Calculations on LuCo3Ag2 in P6/mmm with PET-OMat-S (machine-learned potential) yield a bulk modulus of 121 GPa.
With PET-MAD-S 1.6 (machine-learned potential), we obtain for NbMo in Pm-3m a shear modulus (Hill average) of 60.94 GPa, a Young's modulus (Hill average) of 161.1 GPa, an elastic constant C11 of 270.0 GPa, an elastic constant C12 of 91.30 GPa, an elastic constant C13 of 91.35 GPa and an elastic constant C33 of 269.9 GPa.
With RPBE, we obtain for ordered SnHf$_{0.5}$Zr$_{0.5}$O$_3$ in P4/mmm a theoretical smallest direct gap of 1.847 eV.
With r2SCAN, we obtain for ordered TiSi$_{0.5}$Ge$_{1.5}$ in C2 a density of states within about 0.2 eV of the Fermi level of 0.335 states/eV per atom.
Calculations on ordered In$_{0.5}$Ga$_{0.5}$P$_{0.5}$As$_{0.5}$ in R3m (-1.2% biaxial strain in the (0001) plane) with LDA yield an energy relative to the unstrained cell of 3.314 meV/atom and a mean in-plane stress, positive in tension of -1.830 GPa.
Calculations on Ni$_4$ZnAl$_3$ in P4/mmm with PET-OMat-S (machine-learned potential) yield a shear modulus (Hill average) of 58.57 GPa, a Young's modulus (Hill average) of 156.0 GPa, an elastic constant C11 of 181.0 GPa, an elastic constant C12 of 140.9 GPa, an elastic constant C13 of 141.1 GPa and an elastic constant C33 of 184.9 GPa.
With LDA, we obtain for gamma-Zn3P2O8 in P21/c (+2% uniaxial strain along [010], other dimensions held) a mean electron mass of 0.42 electron masses.
With PBE+D4, we obtain for KAgI$_2$ in P-3m1 a lowest optical phonon at the zone centre (negative if imaginary) of 51.27 cm⁻¹.
With revTPSS, we obtain for LaRu$_3$Si$_2$ in P6/mmm a volume of 16.4 Å³ per atom. Measurements on LaRu3Si2 (P63/m) find a volume of 16.55 Å³/atom (diffraction).
Calculations on WTiSTe$_3$ in P3m1 with rev-vdW-DF2 yield a density of states within about 0.2 eV of the Fermi level of 0.432 states/eV per atom.
Calculations on MgO in F-43m with MACE-MPA-0 (machine-learned potential) yield a shear modulus (Hill average) of 51.21 GPa, a Young's modulus (Hill average) of 133.6 GPa, an elastic constant C11 of 146.9 GPa, an elastic constant C12 of 96.92 GPa, an elastic constant C44 of 82.41 GPa and a Poisson's ratio (Hill average) of 0.304. When MgO (Fm-3m) is measured, the Poisson's ratio is 0.18 (295 K, Voigt-Reuss-Hill average of measured elastic constants). When MgO (cubic, Fm-3m) is measured, the Young's modulus is 300 GPa (polycrystal, 293 K). When MgO (periclase, Fm-3m) is measured, the shear modulus is 130.8 GPa (single crystal, 298 K, Hill average from single-crystal moduli).
Calculations on Pb$_2$SnTiO$_6$ in R3m with PBEsol+U yield a hole mass (harmonic mean over directions) of 0.759 m_e.
Calculations on ordered In$_{0.25}$Al$_{0.75}$Sb in Amm2 (+2% uniaxial strain along [001], other dimensions held) with PBEsol yield a theoretical smallest direct gap of 0.444 eV.
With PBEsol, we obtain for SrAg2Si2 in I4/mmm an energy of formation of -0.36 eV per atom.
With PET-OMAD-S (machine-learned potential), we obtain for In$_2$GaN$_3$ in P3m1 a shear modulus (Hill average) of 59.20 GPa, a Young's modulus (Hill average) of 155.9 GPa, an elastic constant C11 of 230.9 GPa, an elastic constant C12 of 97.77 GPa, an elastic constant C13 of 85.11 GPa and an elastic constant C33 of 279.8 GPa.
With PET-MAD-S 1.6+D3(BJ) (machine-learned potential), we obtain for marcasite-type FeP$_2$ in Pnnm a bulk modulus of 175 GPa.
Calculations on ordered InP$_{0.5}$Sb$_{0.5}$ in R-3m (on the lattice of In2AsSb) with r2SCAN+rVV10 yield a density of states within about 0.2 eV of the Fermi level of 0.513 states/eV per atom and a mean Fermi velocity of 7.291 10⁵ m/s.
With PBE, we obtain for BaTiS3 in P4mm a volume of 22.9 Å³ per atom. As measured, BaTiS3 (P63/mmc) has a volume of 22.92 Å³/atom (diffraction).
Calculations on MnFeB$_2$ in P2$_1$/m (+1% biaxial strain in the (001) plane, other dimensions held) with PBE yield a density of states within about 0.2 eV of the Fermi level of 0.468 states/eV per atom, a spin polarisation near the Fermi level of -53.55 % and a largest spin moment on one atom of 1.851 μB.
Calculations on TiSiC2 in R3m with PET-MAD-S 1.6+D3(BJ) (machine-learned potential) (remark: without LO-TO splitting) yield a top optical phonon of 799 cm⁻¹.
Calculations on an ultrathin sheet of ScCl$_3$ with LDA+U (remark: doubtful) yield a hole mass (harmonic mean over directions) of 0.736 m_e.
With PBEsol, we obtain for CoSe in P6$_3$/mmc (-1.2% uniaxial strain along [0001]) (remark: doubtful) a mean Fermi velocity of 3.313 10⁵ m/s.
With PET-OMAD-S (machine-learned potential), we obtain for rocksalt ZrN (+0.75% uniaxial strain along [001]) an energy relative to the unstrained cell of 0.997 meV/atom and a uniaxial stress, positive in tension of 3.549 GPa.
Calculations on Na$_3$Fe$_3$GeO$_8$ in P2/m with PBEsol yield a density of 4.492 g/cm³, a mean distance to the nearest neighbour of 2.014 Å, a lattice constant a of 5.133 Å, a lattice constant b of 5.833 Å, a lattice constant c of 5.664 Å and a β of the conventional cell of 107.7 °.